First-principles data

At the DFT-PBE level, the B8 MgTe(101̄0) surface (t_film = 11.0 Å) shows an E_vac − E_CBM of 4.26 eV.
At the DFT-r2SCAN level, Sn substituting for Ti (site 2 of 2) in HfTi3N2 (Amm2) (16.7% Sn) shows a lattice constant a of 3.091 Å, a unit-cell parameter b of 6.895 Å, a unit-cell parameter c of 7.690 Å, an average distance from the dopant site to its 3 nearest neighbors of 2.438 Å and an atomic volume change ΔΩ/Ω0 of 4.046 %.
According to HSEsol, α-GeSe (Pnma) has a computed largest spacing between adjacent energy levels near the Fermi level of 1.385 eV and a computed energy separation between the highest filled and lowest empty states of 1.385 eV. Experiment gives it a band gap of 1.14 eV (orthorhombic, single crystal).
At the DFT-PBE level, a two-dimensional crystal of BiInPBr (biaxially strained in-plane by +2%) (remark: doubtful) shows an E_vac − E_CBM of 4.97 eV.
At the DFT-PBEsol level, the tetragonal ordered Sn₀.₅Si₀.₅O₂(100) surface (P4̄2₁m) (t_film = 4.5 Å) shows an E_vac − E_CBM of 5.37 eV.
At the WC level, the orthorhombic PtTiSi₂(100) surface (Pmn2₁) (t_film = 7.1 Å) (remark: doubtful: it includes the strain energy of another functional's geometry) shows a surface energy γ of 1.48 J/m2.
According to DFT-r2SCAN, cubic Zr₄C₃N (Pm3̄m) (remark: doubtful: it includes the strain energy of another functional's geometry) has a mixing energy relative to ZrN and ZrC in the Fm3̄m structure of -46.20 meV per atom.
At the LAK level, a neutral Zr interstitial in ZrO2 (P42/nmc) (24-atom cell, Zr-rich) (remark: doubtful: it includes the strain energy of another functional's geometry) shows a formation enthalpy of 5.01 eV.
At the DFT-PBEsol level, a neutral Mn vacancy defect in tetragonal PdMn (P4/mmm) (Pd-rich limit, 32-atom supercell) shows a formation enthalpy of 1.31 eV.
According to PBE+SOC, a two-dimensional crystal of ReMoV₂S₈ (remark: doubtful) has a density of states N(E) averaged over approximately EF ± 0.4 eV of 0.298 states/eV per atom.
According to PBE+D3(BJ), a sheet of In3GaSe4 (Cm) (1 layer) has an average nearest-neighbor distance ⟨dNN⟩ of 2.587 Å, a separation of the outermost nuclei along the surface normal of 5.371 Å, a lattice constant a of 3.948 Å and a unit-cell parameter b of 6.852 Å.
According to DFT-PBE, a neutral In vacancy defect (site 2 of 2) in defect chalcopyrite In₂ZnTe₄ (periodic cell with 35 atoms) has a total magnetization of the cell of 1 Bohr magnetons and a maximum site-projected spin moment of 0.442 Bohr magnetons.
According to DFT-PBEsol, Mg substituting for In in InGaAlP3 (P3m1) (under +1% of biaxial strain in the (0001) plane (on the ordered crystal's own axes), 1 in 4) (remark: doubtful) has a total magnetization of the cell of 0.204 Bohr magnetons and a maximum site-projected spin moment of 0.022 Bohr magnetons.
According to PBE+D3(BJ), a neutral W-on-Nb antisite in NbWS2Se2 (P-6m2) (24-atom cell) has a mean radial displacement of the defect's first coordination shell (positive outward) of -0.036 Å and a largest displacement of a host atom of 0.066 Å.
According to WC, L12 Pd3Au (Pm-3m) (remark: doubtful) has a density of states N(E) averaged over approximately EF ± 0.4 eV of 1.152 states/eV per atom.
At the DFT-r2SCAN level, the hexagonal AlSc₃(0001) surface (P6₃/mmc) (t_film = 9.9 Å) shows a density of states N(E) averaged over approximately EF ± 0.2 eV of 1.445 states/eV per atom.
At the DFT-PBE level, MnP2GeSe6 (C2) shows a hole effective mass mh* harmonically averaged over directions of 0.689 m_e and a maximum site-projected spin moment of 4.090 Bohr magnetons.
At the LDA (VWN) level, the cubic Pb₃Y(111) surface (Pm3̄m) (t_film = 17.0 Å) (remark: doubtful) shows a density of states N(E) averaged over approximately EF ± 0.2 eV of 0.754 states/eV per atom.
At the DFT (LDA) level, orthorhombic ThNa (Cmmm) (remark: doubtful: it includes the strain energy of another functional's geometry) shows a mixing enthalpy (reference states: Th and Na, both in space group Fm3̄m) of 364.9 meV per atom.
According to PBE0@PBE, neutral Y on the La site in rhombohedral Al₂YLaO₆ (R32) (periodic cell with 40 atoms) has a computed largest spacing between adjacent energy levels near the Fermi level of 7.555 eV and a computed energy separation between the highest filled and lowest empty states of 7.555 eV.
At the DFT-r2SCAN level, the rhombohedral Ba₂N(112̄0) surface (R3̄m) (t_film = 5.9 Å) shows an electron work function of 2.08 eV.
According to DFT-PBE, the rhombohedral PtMgO₂(112̄0) surface (R3̄m) (t_film = 5.9 Å) has a surface energy γ of 0.92 J/m2.
According to MACE-MPA-0+D3(BJ) (machine-learned potential), a neutral O interstitial in trigonal Te (P3₁21) (vs. pure elements, 27 atoms/cell) (remark: doubtful: it relaxed to a cell whose proportions differ from the given one's by over 8%) has a formation enthalpy of -0.51 eV.
According to DFT (LDA), the tetragonal ordered Sc₀.₅Al₀.₅N(110) surface (P4/mmm) (t_film = 10.7 Å) has an average nearest-neighbor distance ⟨dNN⟩ of 2.062 Å, an extent of the slab's atomic coordinates along the surface normal of 8.623 Å and a minimum atomic pair distance r_min of 1.964 Å.